Mo$_4$HgPb (C2/m), at 12 GPa | r2SCAN meta-GGA | DOS at E$_F$: 0.623 states/eV per atom
Ir | r2SCAN meta-GGA | DOS at E$_F$: 0.901 states/eV per atom | ⟨v$_F$⟩: 8.236 10⁵ m/s | G$_{VRH}$: 239.5 GPa | aggregate Young's modulus Y (VRH): 593.4 GPa | elastic stiffness constant C$_{11}$: 635.2 GPa | elastic stiffness constant C$_{12}$: 250.2 GPa; vs experimental value: shear modulus = 209 GPa (polycrystal, 298 K), Young's modulus = 520 GPa (fcc), C11 = 580 GPa (fcc, 298 K), C12 = 242 GPa (single crystal, 300 K)
Cu2CdSnO4 (P-3m1) | DFT (PBEsol) | DOS at E$_F$: 0.362 states/eV per atom | degree of spin polarisation around E$_F$: -52.05 % | max. atomic spin moment m$_s$: 0.171 μ_B
TaNbN$_2$ (P-6m2), at 3 GPa | MS2 | DOS at E$_F$: 0.173 states/eV per atom | ⟨v$_F$⟩: 4.635 10⁵ m/s
Hg$_2$TeS (R-3m), on the lattice of Pb2TeS | DFT (PBE) | DOS at E$_F$: 0.774 states/eV per atom
CrMoCN (P3m1), +2% biaxial strain in the (0001) plane | DFT (PBEsol) | DOS at E$_F$: 0.720 states/eV per atom | ⟨v$_F$⟩: 2.206 10⁵ m/s | degree of spin polarisation around E$_F$: 46.29 % | max. atomic spin moment m$_s$: 0.784 μ_B | strain energy: 4.748 meV per atom | avg. in-plane stress (+ = tension): 3.277 GPa
Re$_2$S$_3$Se (P3m1) | PBE+D3(BJ) | DOS at E$_F$: 0.864 states/eV per atom | G$_{VRH}$: 30.55 GPa | aggregate Young's modulus Y (VRH): 76.22 GPa | elastic stiffness constant C$_{11}$: 108.2 GPa | elastic stiffness constant C$_{12}$: 14.08 GPa | elastic stiffness constant C$_{13}$: 34.17 GPa
HfFeSe (F-43m) | DFT-LDA | DOS at E$_F$: 0.109 states/eV per atom